Calculated properties

trigonal ordered In0.5Al0.5P [P3m1], biaxially strained by +3% in the (0001) plane; N12; calculated smallest valence-to-conduction band gap at the same k-point 1.570 eV [experimental value: In0.5Al0.5P (zincblende random alloy, F-43m): smallest direct gap = 2.6 eV (film, low-temperature optical absorption)]
KAlF2Cl2 [P4/mmm]; PBEsol+U; calculated smallest valence-to-conduction band gap at the same k-point 5.215 eV